Crystal	Space group	System	Functional	Remark	Result	experiment
Ta3VO10	Pm	at 8 GPa	HSE	-	calculated band gap 1.9 eV	-
HfTi2VO8	No. 8	(001) biaxial strain, ε = -1.5%	PBE+U	-	largest spin moment on one atom 1.018 μB	-
zinc-blende TaC	-	-	RPBE	-	density of states within about 0.2 eV of the Fermi level 0.366 states/eV per atom; mean Fermi velocity 6.828 10⁵ m/s; shear modulus (Hill average) 79.58 GPa; Young's modulus (Hill average) 212.6 GPa; energy relative to the rocksalt structure 504.5 meV/atom	TaC (B1, Fm-3m): shear modulus 220 GPa (300 K); TaC (Fm-3m): Young's modulus 550 GPa
TaGe	No. 194	-	GGA-PBE	-	density 9.447 g/cm³; mean distance to the nearest neighbour 2.559 Å; lattice constant a 4.484 Å; lattice constant c 5.119 Å; mean distance from the Ta site to its 4 nearest neighbours 2.574 Å	-
Sn2SiGeO8	No. 47	+2% equibiaxial strain in (001), other strain components zero	PET-OMAD-S (machine-learned potential)	-	energy relative to the unstrained cell 15.20 meV/atom; mean in-plane stress, positive in tension 11.04 GPa	-
HfTi2N3	C2/m	+1.5% biaxial strain in the (001) plane	GGA-PBEsol	-	density of states within about 0.4 eV of the Fermi level 0.392 states/eV per atom; energy relative to the unstrained cell 7.538 meV/atom; mean in-plane stress, positive in tension 8.014 GPa	-
SrMnP2	No. 129	-	PET-OMat-S (machine-learned potential)	not the ground state	volume 19 Å³/atom	-
InGa2BAs4	P3m1	-	GFN1-xTB (tight binding)	-	bulk modulus 73 GPa	-
Cr2AgTe4	No. 227	(001) biaxial strain, ε = -1%	GGA-PBEsol	-	volume 25 Å³/atom	unstrained Cr2AgTe4 (Fd-3m): volume 26.25 Å³/atom (diffraction)
MgZnSi2N4	P21	+0.8% uniaxial strain along [100]	GGA-PBEsol	doubtful	hole mass (harmonic mean over directions) 1.276 m_e	-
HfGeSi4N8	No. 82	+0.5% axial strain in the [001] direction	GGA-PBEsol	doubtful	hole mass (harmonic mean over directions) 2.268 m_e	-
TaNbCSi	R3m	-	GGA-PBE	-	energy of formation -0.4 eV/atom	-
orthorhombic BaTiO3	-	(001) biaxial strain, ε = +1%	MACE-MPA-0 (machine-learned potential)	-	volume 14 Å³/atom	unstrained BaTiO3 (Amm2): volume 12.87 Å³/atom (diffraction)
sinoite (Si2N2O)	-	+1% axial strain in the [100] direction	GGA-PBE	without LO-TO splitting	top optical phonon 1026 cm-1	-
BiInSe3	-	ultrathin sheet	GGA-PBE	-	ionization energy 5.8 eV	-
LuScTa2O8	No. 8	-3% axial strain in the [100] direction	PW91	-	energy relative to the unstrained cell 7.353 meV/atom; uniaxial stress, positive in tension -5.348 GPa	-
Mg2SO	P4/mmm	-0.5% biaxial strain in the (001) plane	GGA-PBEsol	-	lowest optical phonon at the zone centre (negative if imaginary) -202.1 cm⁻¹; mean electronic relative permittivity 4.570	-
RbF	No. 225	+2% axial strain in the [110] direction	PET-MAD-S 1.6 (machine-learned potential)	-	energy relative to the unstrained cell 0.577 meV/atom; uniaxial stress, positive in tension 0.462 GPa	-
Pb2Sn2SeTe3	No. 123	-	MACE-MPA-0 (machine-learned potential)	-	lowest optical phonon at the zone centre (negative if imaginary) -87.21 cm⁻¹	-
Au4InSn	C2	-	PET-MAD-S 1.6 (machine-learned potential)	doubtful; without LO-TO splitting	top optical phonon 128 cm-1	-
TiSiC2	No. 186	(0001) biaxial strain, ε = +3%	GGA-PBEsol	-	lowest optical phonon at the zone centre (negative if imaginary) 98.26 cm⁻¹	-
YNbO4	No. 14	-	DFT-LDA	-	volume 13 Å³/atom	YNbO4 (C2/c): volume 12.22 Å³/atom (diffraction)
Sr2Cu2SiGe	Pmm2	-	r²SCAN	-	density of states within about 0.2 eV of the Fermi level 0.543 states/eV per atom	-
LiO	P-62m	-	GGA-PBEsol	without LO-TO splitting	top optical phonon 899 cm-1	LiO (P63/mmc): highest zone-centre phonon 790 cm⁻¹ (powder, Raman)
BiPb2NbO6	No. 25	-	GGA-PBE	-	calculated band gap 1.5 eV	-
cubic BaSnO3	Pm-3m	-2.4% biaxial strain in the (110) plane	GGA-PBEsol	-	volume 14 Å³/atom	unstrained BaSnO3 (Pm-3m): volume 13.87 Å³/atom (diffraction)
NaAgH2O2	No. 28	(010) biaxial strain, ε = +1.2%	GGA-PBEsol	-	lattice constant a 6.313 Å; lattice constant b 6.608 Å; lattice constant c 2.972 Å; density 4.417 g/cm³; mean distance to the nearest neighbour 1.404 Å; shortest distance from O to its first shell of neighbours 0.984 Å	-
MnZnO2	No. 156	-	PBE+U	not the ground state	density of states within about 0.2 eV of the Fermi level 0.044 states/eV per atom; spin polarisation near the Fermi level 70.31 %; largest spin moment on one atom 4.479 μB	-
SnGe3Se3Te	Pm	-	rev-vdW-DF2	-	lattice constant a 4.441 Å; lattice constant b 4.053 Å; lattice constant c 11.40 Å; density 5.672 g/cm³; mean distance to the nearest neighbour 2.633 Å; β of the conventional cell 90.78 °	-
PbSi5N8	No. 166	-	GGA-PBE	doubtful	mean electronic relative permittivity 6.334	-
La3TiAl2O9	P4/mmm	-	GGA-PBEsol	-	energy of formation -3.4 eV/atom	-
Ta2Nb2AsP3	Cm	+2.4% biaxial strain in the (010) plane	GGA-PBEsol	-	volume 16 Å³/atom	-